DFT results

crystal	symmetry	theory	volume [Å³ per atom]	expt.
MoTl2NaF6	Fm-3m	r2SCAN+U	16.0	volume 16.17 Å³/atom (diffraction)
BaAgF4	I4/mcm	DFT-PBE	18.4	-
ZrCuKS3	Cmcm	DFT-r2SCAN	21.6	-
Ag3La2Ba2O8	I4/mmm	DFT-r2SCAN	16.0	-
TiSiSe3	P-1	r2SCAN+rVV10	22.6	-
ReOsO6	P4/mmm	DFT-r2SCAN	13.1	-
Ta2HfUC4	P6_3/mmc	DFT-PBE	12.3	-
HgSrO2	R-3m	DFT-PBE	20.9	HgSrO2 (P3221): volume 20.14 Å³/atom (diffraction)